DFT results

Bi2Se3 (bismuth triselenide) [Pnma], -2.4% biaxial strain in (010), no Poisson relaxation by PBE+D3(BJ) -> theoretical smallest direct gap 0.824 eV [expt.: unstrained Bi2Se3 (rhombohedral tetradymite, R-3m): band gap = 0.22 eV (10 K, luminescence)]
Sn4Pb2SSe5 [Cm] by HSE06@PBE (remark: doubtful: the step to a band edge, which was taken from another method's bands, may not hold here) -> theoretical smallest direct gap 0.277 eV
InNaF4 [R-3m] by MS2 -> theoretical smallest direct gap 4.838 eV
HfSiO4 [F-43m], -1.2% uniaxial strain along [111] by HSE06@PBE -> theoretical smallest direct gap 6.407 eV